CdZnGe4O10 (Amm2), -0.8% biaxial strain in the (001) plane
functional: LDA
remark: doubtful: it relaxed to a cell whose proportions differ from the given one's by over 8%
cell volume per atom: 10.9 Å³ per atom

Fe5CoB6 (Amm2, #38), +3.6% biaxial strain in the (100) plane
functional: PBE
cell volume per atom: 8.3 Å³ per atom

RuMoP (P-62m, #189)
functional: MACE-MPA-0 (machine-learned potential)
remark: doubtful: it relaxed to a cell whose proportions differ from the given one's by over 8%
cell volume per atom: 13.5 Å³ per atom

Mg2Sn2STe3 (Pmmm, #47), +4.5% biaxial strain in the (001) plane
functional: SevenNet-l3i5 (machine-learned potential)
cell volume per atom: 29.1 Å³ per atom

hexagonal diamond Sn, -2% biaxial strain in the (11-20) plane
functional: PBE
cell volume per atom: 35.8 Å³ per atom
lab value: unstrained Sn (I41/amd): volume = 27.05 Å³/atom (diffraction)

ScAl2N3 (P3m1, #156)
functional: MACE-MPA-0+D3(BJ) (machine-learned potential)
cell volume per atom: 11.7 Å³ per atom

Mo3Ni (Pm-3m, #221)
functional: PET-OMat-S (machine-learned potential)
cell volume per atom: 14.5 Å³ per atom

AuCu3-type YSn3 (Pm-3m, #221)
functional: PBEsol
cell volume per atom: 25.1 Å³ per atom